Simulation summary

According to DFT-LDA, Ba₂PCl (R3̄m, no. 166) (+4.5% uniaxial deformation along [11̄00]) has an atomic volume of 33.0 Å³/atom. Experimentally, unstrained Ba2PCl (R-3m) has a volume of 35.15 Å³/atom (diffraction).

According to GGA-PBE, W₃GeSi₅ (Imm2, no. 44) ((001) plane strained biaxially by -0.8%) has an atomic volume of 13.8 Å³/atom.

At the r²SCAN level, W₂Ta₂HfC₅ (Imm2, no. 44) (+1.2% uniaxial deformation along [010]) shows a maximum first-shell W–neighbour separation r_max of 2.257 Å and a mean strain normal to the load axis of -0.224 %.

At the GW (G₀W₀@PBE) level, cubic rubidium trifluorocadmate (at the lattice parameters of CsCdF₃) shows a computed direct band gap of 7.624 eV.

According to DFT-LDA, manganese selenophosphate (MnPSe₃) (R3̄, no. 148) (at 2 GPa) has a largest single-site spin moment (m_max) of 3.967 μB. In the lab, MnPSe3 (layered rhombohedral, R-3) at ambient pressure shows an ordered moment of 4.666 μB (powder, for Mn, 15 K, neutron magnetic PDF).

At the GGA-PBE level, Mo₂W₃ (C2/m, no. 12) ((010) plane strained biaxially by +2%) shows a lattice parameter a of 13.37 Å, a lattice constant b of 4.413 Å, a length of lattice vector c of 2.807 Å, a mass density of 15.06 g cm⁻³, a mean NN distance of 2.737 Å and a shortest Mo–X distance (X in the first shell) of 2.737 Å.

At the GGA-PBEsol level, Pr2CuS4 (I4/mmm) (at 1 GPa) shows a lattice parameter a of 4.332 Å, a length of lattice vector c of 14.86 Å, a mass density of 5.641 g cm⁻³, a mean NN distance of 2.479 Å, a shortest Pr–X distance (X in the first shell) of 2.726 Å and a maximum first-shell Pr–neighbour separation r_max of 3.142 Å.

At the PBE0@PBE level, RbLiTa2O6 (R32) shows a computed direct band gap of 4.818 eV.